KPd2O3 (R-3m): theory against experiment

Lattice constant a: calculated: PBE 6.228 Å; r2SCAN 6.127 Å; PBEsol 6.116 Å | measured: 6.073 Å (powder X-ray diffraction)
Lattice constant c: calculated: PBEsol 18.19 Å; r2SCAN 18.38 Å; PBE 18.56 Å | measured: 18.777 Å (powder X-ray diffraction)
Volume: calculated: PET-OMat-S (machine-learned potential) 17.33 Å³/atom; PBEsol 16.4 Å³/atom; HSE06 16.53 Å³/atom; PBE 17.32 Å³/atom; r²SCAN+rVV10 16.34 Å³/atom; r2SCAN 16.6 Å³/atom; MACE-MPA-0 (machine-learned potential) 17.45 Å³/atom; HSE06+D3 15.93 Å³/atom | measured: 16.66 Å³/atom (293 K, diffraction)